DFT results

K2NiF4-type Ca2GeO4 (space group I4/mmm), +1.5% biaxial strain in the (001) plane | LDA | hole eff. mass (directional harmonic avg.) 1.197 m_e | elastic strain energy 4.224 meV atom⁻¹ | average in-plane stress (tensile positive) 4.094 GPa
orthorhombic C₄H₁₀N₂O₄ (space group Pccn), -2% equibiaxial strain in (010) | PET-MAD-S 1.6+D3(BJ) (machine-learned potential) | average volume per atom 8 Å^3/atom; vs lab value: unstrained C4H10N2O4 (Pccn): volume 8.60 Å³/atom (293 K, diffraction)
Y2Ni2Ga3 (space group C2/m) | PET-OMat-S (machine-learned potential) | average volume per atom 18 Å^3/atom
orthorhombic hafnium zirconium molybdenum silicide HfZr₃Mo₂Si₄ (space group Amm2) | HSE06 | density of states N(E) averaged over approximately EF ± 0.4 eV 0.273 states/eV per atom
Fe2GaC (space group P63/mmc) | PBEsol (remark: not the ground state) | transverse acoustic velocity vT in polycrystalline form 2.919 km/s | ΘD (elastic) 449.4 K
rhombohedral hafnium tantalum vanadium carbide HfTa₂VC₃ (space group R3m), +1% equibiaxial strain in (0001) | PBEsol | calculated energy band gap 0.0 eV
NbW6Al (space group R-3m) | PET-OMat-S (machine-learned potential) (remark: without LO-TO splitting) | top zone-centre optical mode 301 cm^-1
orthorhombic Cs₄Ag₂AsSb (space group Amm2) | CAM-B3LYP | calculated energy band gap 4.0 eV
MAX-phase Ta₂GaC, (0001) biaxial strain, ε∥ = +2%, ε⊥ = 0 | r2SCAN | density of states N(E) averaged over approximately EF ± 0.2 eV 0.400 states/eV per atom | elastic strain energy 15.41 meV atom⁻¹ | average in-plane stress (tensile positive) 8.224 GPa
tetragonal lanthanum palladium tin silicide La₂Pd₄Sn₃Si (space group P4̄m2) | r2SCAN | B0 104 GPa
monoclinic BiSbSe₃ (space group P2₁/m) | evGW@r2SCAN | calculated minimum direct band gap 0.899 eV
SiC (space group P3m1) | r2SCANh | average volume per atom 11 Å^3/atom; vs lab value: SiC (R3m): volume 10.33 Å³/atom (diffraction)
rhombohedral Cu₃TaS₃Te (space group R3m) | MACE-MPA-0 (machine-learned potential) | C44 25.42 GPa | Poisson's ratio (Voigt–Reuss–Hill average) 0.220 | longitudinal acoustic velocity (polycrystalline average) 3.377 km/s | transverse acoustic velocity vT in polycrystalline form 2.023 km/s | ΘD (elastic) 234.7 K
hexagonal Zr-Co compound ZrCo₅ (space group P6/mmm) | RPA@PBEsol (remark: doubtful: it includes the strain energy of another functional's geometry) | E_f -0.1 eV/atom
NbW2Mo3Co7 (space group R3m) | r2SCAN | average volume per atom 13 Å^3/atom
monoclinic potassium indium sulfide KInS₂ (space group C2) | SCAN (remark: doubtful: it includes the strain energy of another functional's geometry) | E_f -1.0 eV/atom
monoclinic CO₂ (carbon dioxide) (space group C2/c) | AFQMC | cohesive energy per atom 5.674 eV/atom
hexagonal Co-Cu compound Co₃Cu (space group P6̄m2), -1.6% equibiaxial strain in (0001) | rSCAN | net magnetization 1.3 μB/atom
trigonal Pd-Ni-Au-In compound PdNi₃Au₃In₃ (space group P3m1), -1.6% equibiaxial strain in (0001) | r2SCAN | average volume per atom 17 Å^3/atom
monoclinic hafnium titanium iridium oxide Hf₂TiIrO₈ (space group C2/m), -3% equibiaxial strain in (001) | HSE06 | net magnetization 0.1 μB/atom
orthorhombic CN₂OSe₂ (space group P2₁2₁2₁) | PBEsol+D3 | calculated minimum direct band gap 1.521 eV
tetragonal Ti-Mn-Ga compound TiMn₂Ga₅ (space group I4/mmm) | TASK | net magnetization 0.8 μB/atom
tetragonal tungsten chromium platinum carbide WCr₂PtC (space group P4/mmm), -0.5% equibiaxial strain in (001) | HSE06 | density of states N(E) averaged over approximately EF ± 0.4 eV 0.381 states/eV per atom | largest local magnetic moment (spin contribution) 2.320 μB | elastic strain energy 0.964 meV atom⁻¹ | average in-plane stress (tensile positive) -2.591 GPa
tetragonal lead germanide Pb₃Ge₇ (space group I4̄m2), lattice fixed to that of Sn₃Ge₇ | PBEsol | density of states N(E) averaged over approximately EF ± 0.2 eV 0.200 states/eV per atom